HfO2 [P42/nmc], at 12 GPa | PBE (remark: without LO-TO splitting) | highest optical phonon frequency at Γ: 695 cm⁻¹; vs observed: HfO2 (P21/c) at ambient pressure: highest zone-centre phonon 773 cm⁻¹ (Raman scattering)
ZrS₃ [P2₁/m] | HSE06@PBE | calculated direct gap Eg,dir: 2.197 eV; vs observed: smallest direct gap 2.57 eV (ZrSe3 type, single crystal, E perpendicular to b, optical absorption)
SnHfS3 [Pnma], -3% uniaxial strain along [010] | PBEsol | calculated Eg: 0.79 eV
fcc Co | r²SCAN | average DOS within approximately ±0.2 eV of the Fermi level: 0.645 states/eV per atom | average vF: 5.397 10⁵ m/s | spin polarization near the Fermi level: -60.73 % | Hill-averaged shear modulus GH: 105.2 GPa | VRH-averaged elastic modulus E: 270.5 GPa | elastic constant C11: 282.8 GPa; vs observed: Young's modulus 199.7 GPa (β (fcc), 298 K), C11 225 GPa (298 K); Co (ε, hcp, P63/mmc): shear modulus 77.3 GPa
B2 ZnRh | r²SCAN | elastic constant C44: 105.9 GPa | ν (Hill average): 0.319 | polycrystalline longitudinal sound velocity: 5.297 km s⁻¹ | shear sound speed (polycrystalline): 2.733 km s⁻¹ | elastic-constant Debye temperature TD: 382.7 K
Ru₃Ge [Pm-3m], cell parameters taken from Fe₃Ge | PW91 | average DOS within approximately ±0.2 eV of the Fermi level: 1.369 states/eV per atom | average vF: 3.110 10⁵ m/s
LaMnSi₂ [Cmcm] | PBEsol | average DOS within approximately ±0.2 eV of the Fermi level: 0.441 states/eV per atom | spin polarization near the Fermi level: -19.21 % | largest atomic spin magnetic moment: 1.759 μ_B; vs observed: ordered moment 2.07 μB (for Mn, give or take 0.19, at 2 K, by neutron diffraction, on a powder)
AgLiCl₂ [R-3m] | PBEsol | formation energy: -1.13 eV atom⁻¹
TaNbCN [P3m1], biaxially strained by -3.6% in the (10-10) plane | PBE | calculated Eg: 0.00 eV
NbWC [P3m1], -0.5% axial strain in the [11-20] direction | PET-OMAD-S (machine-learned potential) | average volume per atom: 13.0 Å^3/atom
La₅ScO₉ [P3m1] | AM05 | average volume per atom: 15.3 Å^3/atom
Co₂As [P4/nmm] | r²SCAN | calculated Eg: 0.00 eV
NbPt₂Al₃ [Pmc2₁] | LDA | calculated density: 10.41 g/cm^3 | mean NN distance: 2.545 Å | a: 4.113 Å | lattice parameter b: 8.179 Å | c lattice constant: 5.351 Å | average distance from the Al site to its first coordination shell: 2.658 Å
PbSi₅C₅Sn [P3m1], cell parameters taken from GeSi₅C₅Sn | PBEsol | average DOS within approximately ±0.4 eV of the Fermi level: 0.190 states/eV per atom
SrHfO₃ [Imma] | SevenNet-l3i5 (machine-learned potential) | average volume per atom: 13.9 Å^3/atom
HfRu₃ [Pm-3m] | r²SCAN | calculated Eg: 0.00 eV